## ZrTi2Si2Ge in Cmmm, under an applied pressure of 10 GPa
PBE results
longest Zr bond length in the first coordination shell: 2.958 Å
relative volume change: -7.561 %

## Nb3Rh in Pm-3n
PBEsol results
cell volume per atom: 16.6 Å3/atom
experiment: volume 16.73 Å³/atom (diffraction)

## Bi2S3, sheet, +3% uniaxial strain along a shortest lattice vector
LDA results
remark: doubtful
direction-averaged hole mass mh (harmonic mean): 0.675 m0

## Fe2Ni2N in P4/mmm
PBE results
lattice constant a: 3.754 Å
c-axis lattice parameter: 3.800 Å
mass density: 7.539 g/cc
mean nearest-neighbor separation: 2.037 Å
min. Fe–1NN distance: 1.900 Å
longest Fe bond length in the first coordination shell: 2.671 Å

## W2MoSi6 in C2/m, -4.5% biaxial strain in the (001) plane, other dimensions held
PBE results
mean nearest-neighbor separation: 2.521 Å
min. Mo–1NN distance: 2.525 Å
longest Mo bond length in the first coordination shell: 2.570 Å

## Ge2CO2 in I-4m2, biaxial ε∥ = -0.5%, (001) plane
PBE+D3(BJ) results
low-frequency dielectric constant: 8.9

## W-Mo compound W2Mo in P-3m1
PBE results
mean density of states in a window of roughly ±0.2 eV centred on EF: 0.490 states/eV per atom
mean magnitude of the group velocity on the Fermi surface: 7.863 10⁵ m/s

## Sr2MnP2O9 in P2_1/m
r2SCAN results
maximum atom-resolved spin moment: 2.820 Bohr magnetons

## CaSSe4 in Pmn2_1
rev-vdW-DF2 results
theoretical direct band gap: 0.440 eV

## W3MoS8 in Imm2, -4.5% uniaxial strain along [100], other dimensions held
GFN1-xTB (tight binding) results
total energy per atom referenced to zero strain: 23.64 meV per atom
σ (uniaxial, tension positive): -10.53 GPa

## SiO2 in Imma, -0.8% biaxial strain in the (100) plane
PBE results
cell volume per atom: 18.9 Å3/atom
experiment: unstrained SiO2 (P3221): volume 12.54 Å³/atom (diffraction)

## SnGe3Se4 in Pm, biaxial ε∥ = +1.5%, (001) plane
HSE06@PBE results
remark: doubtful: the step to a band edge, which was taken from another method's bands, may not hold here
theoretical band gap: 1.22 eV